* CdZnAl₂In₂O₈ [Cm]: PBEsol computed band-gap energy 1.23 eV
* Al2BAs3 [Imm2], +1% biaxial strain in the (100) plane: HSE06 computed band-gap energy 1.40 eV
* BaZrN2 [P4/nmm], at 4 GPa: DD-PBE0 computed band-gap energy 1.99 eV [lab value: BaZrN2 (P4/nmm) at ambient pressure: band gap = 1.97 eV (polycrystal, optical absorption edge)]
* ordered Sn₀.₂₅Si₀.₇₅ [P4̄m2], P = 2 GPa: HSE06 computed band-gap energy 0.71 eV
* BAl₃P₃Sb [Amm2]: r²SCAN computed band-gap energy 1.04 eV
* Cu₄Hg₂SiGeS₈ [Pm], -0.5% uniaxial strain parallel to [100]: CAM-B3LYP computed band-gap energy 4.29 eV
* Ni₃N [P6₃22]: PBEsol+SOC computed band-gap energy 0.00 eV
* Rb₂PbGeBr₆ [R3̄], P = 3 GPa: optB88-vdW computed band-gap energy 1.42 eV